the (110) orthorhombic CuSn4 surface (Ccce, no. 68) (8.3 Å thick film) was studied in WC, where its computed energy gap equals 0.00 eV.
Within HSE06@PBE, the (0001) α-quartz beryllium fluoride surface (P3_121, no. 152) (5.3 Å thick film) is found to have a computed energy gap of 9.54 eV.
tetragonal In2AlP3 (I-4m2, no. 119) was studied in HSE06@PBE, where its computed energy gap equals 2.11 eV.
CdIn4As4Se (R3m) was studied in B3LYP+D3(BJ), where its computed energy gap equals 0.33 eV.
The (0001) surface of α-quartz SiO2 (P3221) (9.2 Å film) was studied in PBE, where its computed energy gap equals 3.60 eV. Experimentally, bulk SiO2 (quartz, P3121) has a band gap of 9.0 eV (approximate).
B20 ruthenium monosilicide was studied in HSE06 (remark: doubtful: the step to a band edge, which was taken from another method's bands, may not hold here), where its computed energy gap equals 0.66 eV. In experiments on RuSi (P213), the band gap is 0.31 eV (activated resistivity).
Within PBEsol+D3(BJ), monoclinic Al6As4SbP (Cm, no. 8) is found to have a computed energy gap of 1.18 eV.
Within HSE06@PBE, GeSi5 (I-4m2) is found to have a computed energy gap of 1.13 eV.
the (100) tetragonal BiCuSeO surface (P4/nmm, no. 129) (3.9 Å thick film) was studied in HSE06, where its computed energy gap equals 1.16 eV. As measured, bulk BiCuSeO (ZrCuSiAs type, P4/nmm) has a band gap of 0.8 eV.
monoclinic InGa2Al4PAs6 (Cm, no. 8) was studied in HSE06@PBE, where its computed energy gap equals 1.65 eV.
Within HSE06, tetragonal Sr2S3 (I4_1md, no. 109) is found to have a computed energy gap of 2.37 eV.
Within PBE, a (11-20) film of AuCd (with a thickness of about 8 Å) is found to have a computed energy gap of 0.00 eV.